Crystal, Space group, Case, Functional, Remark, Highest zone-center phonon frequency [cm-1], lab value
Ta4W2Mo3, #164, -, PBEsol, without LO-TO splitting, 232, -
Sr2Ni2Ru2Si3Ge, C2, -0.75% biaxial strain in the (001) plane, PBEsol, without LO-TO splitting, 413, -
2H-TaS2, -, under uniaxial strain of -1.5% in the [1-100] direction, rev-vdW-DF2, without LO-TO splitting, 396, "unstrained TaS2 (2H, P63/mmc): highest zone-centre phonon = 400 cm⁻¹ (Raman spectroscopy)"
NiRhCu8, #10, -, SevenNet-l3i5 (machine-learned potential), without LO-TO splitting, 267, -
MoP2, #36, -1% isotropic strain within the (100) plane, PBEsol, without LO-TO splitting, 545, -
NaRb2TlI6, #148, -, r2SCAN, without LO-TO splitting, 136, -
zinc blende ZnO, -, +1.12% shear deformation between [001] and [110], PBEsol, without LO-TO splitting, 386, "unstrained ZnO (P63mc): highest zone-centre phonon = 551.7 cm⁻¹ (single crystal, 10 K, inelastic neutron scattering)"
Ir2CuZn3, #65, -, PET-OMAD-S (machine-learned potential), without LO-TO splitting, 259, -
La2Rh3Ge, #166, "(0001) plane strained biaxially by -4.5%, remaining dimensions unchanged", r2SCAN, without LO-TO splitting, 299, -
Y6InBiO2, #225, "+1% [110] uniaxial strain, lateral dimensions fixed", PBEsol, without LO-TO splitting, 376, -
CH3Cl, Cmc21, -, PET-OMat-S+D3(BJ) (machine-learned potential), without LO-TO splitting, 3099, -
BaSnF6, #166, "+2% [11-20] uniaxial strain, lateral dimensions fixed", r2SCAN, without LO-TO splitting, 578, -
YAgNiGe2, #119, -, PBEsol, without LO-TO splitting, 272, -
SrZrRh2, #123, -, PBEsol, without LO-TO splitting, 208, -
KYS2, #166, "(11-20) plane strained biaxially by +2%, remaining dimensions unchanged", r2SCAN, without LO-TO splitting, 265, -
RbPtO6Cl, P312, -0.5% uniaxial strain along [0001], r2SCAN, without LO-TO splitting, 749, -
L12 TiAl3, -, under uniaxial strain of +0.5% in the [110] direction, HSE06, without LO-TO splitting, 353, -
GaAl3N4, R3m, -, r2SCAN, without LO-TO splitting, 844, -
NbSnS2Se2, #187, external pressure of 1 GPa, rVV10, without LO-TO splitting, 349, -
Ba2FeAgO6, #225, -, CHGNet 0.3.0 (machine-learned potential), not the ground state; without LO-TO splitting, 542, -
Sn2O3, R-3, -, rVV10, without LO-TO splitting, 587, -
Sr2PtAl, #160, -, HSE06, without LO-TO splitting, 289, -
AgCuAl2Se4, #121, -, PET-MAD-S 1.6+D3(BJ) (machine-learned potential), without LO-TO splitting, 391, -
PbSc2SnO6, #146, -, MACE-MPA-0 (machine-learned potential), without LO-TO splitting, 615, -
CaGe, #63, -, r2SCAN, without LO-TO splitting, 224, -
ordered Sc0.2In0.6Al0.2N, #160, "+3% [1-100] uniaxial strain, lateral dimensions fixed", HSE06, without LO-TO splitting, 736, -
RbHI2, #140, -, r2SCAN, without LO-TO splitting, 756, -
zinc-blende SiGe, F-43m, -, r2SCAN, without LO-TO splitting, 416, "Si0.5Ge0.5 (diamond-type random alloy, Fd-3m): highest zone-centre phonon = 490 cm⁻¹ (film, 300 K, Raman scattering)"
BiSbAlS4Br, #8, -, HSE06+D3(BJ), without LO-TO splitting, 378, -
purple plague (AuAl2), #225, "(001) plane strained biaxially by +2.4%, remaining dimensions unchanged", HSE06, without LO-TO splitting, 246, -
RbKO, #216, -, LDA, without LO-TO splitting, 219, -
MnCo5As, #123, -, MACE-MPA-0 (machine-learned potential), without LO-TO splitting, 256, -